Calculated properties

compound & symmetry & system & experimental value & theory & remark & result \\
\hline
Ni$_{6}$MnO$_{8}$ & R$\bar{3}$m, no. 166 & +0.5% biaxial strain in the (0001) plane & - & DFT-PBE & doubtful & magnetic moment per atom 0.2 Bohr magnetons per atom \\
orthorhombic MgSiN$_{2}$ & - & +1% biaxial strain in the (010) plane & unstrained MgSiN2 (wurtzite-type superstructure, orthorhombic, Pna21): band gap 5.6 eV (powder, X-ray absorption and emission spectroscopy) & RPBE & - & computed electronic band gap 4.1 eV \\
Nb$_{5}$Cu$_{4}$Si$_{4}$ & I4/m, no. 87 & +1% biaxial strain in the (001) plane & - & DFT-PBE & - & density of electronic states g(E) within roughly 0.4 eV on either side of the Fermi level 0.360 states/eV per atom; strain energy 2.563 meV atom⁻¹; avg. in-plane stress (+ = tension) 2.904 GPa \\
diamond (C) & - & -2% uniaxial strain along [001] & unstrained C (Fd-3m): volume 5.67 Å³/atom (323 K, diffraction) & DFT (LDA) & - & volume 5 A^3/atom \\
defect chalcopyrite CdIn$_{2}$Te$_{4}$ & - & on the lattice of CdGa2Te4 & - & DFT-PBE & doubtful & low-frequency dielectric constant 14 \\
Hg3SSeTe & Imm2 & - & - & DFT-PBEsol & - & volume 30 A^3/atom \\
ordered ZnS$_{0.5}$Se$_{0.5}$ & P3m1, no. 156 & - & - & PBEsol+D3 & - & volume 21 A^3/atom \\
Ca3Mn2O7 & Cmcm & - & - & B3LYP & - & maximum atom-resolved spin moment 2.776 Bohr magnetons \\
Al$_{2}$BN$_{3}$ & P6$_{3}$mc, no. 186 & at 12 GPa & - & DFT-PBEsol & doubtful & m$_{e}$* 0.51 m_e \\
SnS$_{2}$ & - & 2D sheet & - & DFT-r2SCAN & - & wavenumber of the lowest-lying optical phonon at the Brillouin zone centre (negative if imaginary) 201.6 1/cm \\
ordered Ge$_{0.25}$Si$_{0.75}$C & Cm, no. 8 & +4.5% shear strain between [001] and [010] & - & AM05 & - & computed smallest valence-to-conduction band gap at the same k-point 2.567 eV \\
InAlO$_{3}$ & R32, no. 155 & - & - & MACE-MPA-0 (machine-learned potential) & without LO-TO splitting & top zone-centre optical mode 655 1/cm \\